Calculations on rock-salt SrO (Fm-3m) (+3.6% shear strain between [001] and [110]) with sX-LDA (remark: without LO-TO splitting) yield a maximum zone-center phonon frequency (no LO-TO splitting) of 242 cm-1. Experiment gives unstrained SrO (Fm-3m) a highest zone-centre phonon of 224.2 cm⁻¹ (TO mode).
Calculations on AsLaO6Pt (#149) with DFT (LDA) yield a B0 of 172 GPa.
With r2SCAN+D3(BJ)+SOC, we obtain for B2Mo3 (#127) a computed band gap of 0.00 eV.
With DFT (PBEsol), we obtain for La2Ni2GaAs (P-6m2) a ΔHf of -0.78 eV/atom.
Calculations on AlMo3Nb3Pt (#146) with DFT (PBEsol) yield a B0 of 227 GPa.
Calculations on Al2CuPt (#187) with hybrid DFT (HSE06) yield a DOS near EF (about ±0.2 eV) of 0.241 states/eV per atom, a Voigt–Reuss–Hill shear modulus of 51.27 GPa, an aggregate Young's modulus Y (VRH) of 136.6 GPa, an elastic constant C11 of 179.2 GPa, an elastic constant C12 of 106.6 GPa and an elastic constant C13 of 100.6 GPa.
Calculations on HfN2Ti3Zr4 (#69) with MACE-MPA-0 (machine-learned potential) yield an average volume per atom of 17.0 A^3/atom.
With DFT (PBEsol), we obtain for NiSiTa (#216) ((001) biaxial strain, ε = +1%) a lowest Γ-point phonon frequency excluding acoustic modes (imaginary reported as negative) of 231.5 cm-1, a phonon-limited in-plane resistivity ρab at 300 K of 62.25 μΩ cm, a phonon-limited electrical resistivity ρc at 300 K of 59.99 μΩ cm, a dimensionless electron–phonon coupling λel-ph of 1.020 and an electron MFP at 300 K of 1.708 nm.
With MACE-MPA-0 (machine-learned potential), we obtain for Heusler InMnPd2 ((001) biaxial strain, ε = +1.5%) an average volume per atom of 16.5 A^3/atom.
Calculations on Ru7Ta (#187) with DFT (r2SCAN) yield a ρ of 13.13 g/cc, a ⟨dNN⟩ of 2.644 angstrom, a unit-cell parameter a of 2.730 angstrom, a lattice parameter c of 17.41 angstrom and an average of the 12 shortest interatomic distances from the Ta site of 2.786 angstrom.
Calculations on PbSnTe2 (R3m) with hybrid DFT (HSE06) yield a computed band gap of 0.72 eV.
Calculations on TiP-type ZrAs (P63/mmc) (at 5 GPa) with DFT (r2SCAN) yield a phonon-limited in-plane resistivity ρab at 300 K of 27.73 μΩ cm, a phonon-limited electrical resistivity ρc at 300 K of 44.36 μΩ cm, a dimensionless electron–phonon coupling λel-ph of 0.227 and an electron MFP at 300 K of 8.893 nm. Experimentally, ZrAs (P63/mmc) at ambient pressure has a resistivity of 393 μΩ cm (powder, 300 K, four-lead).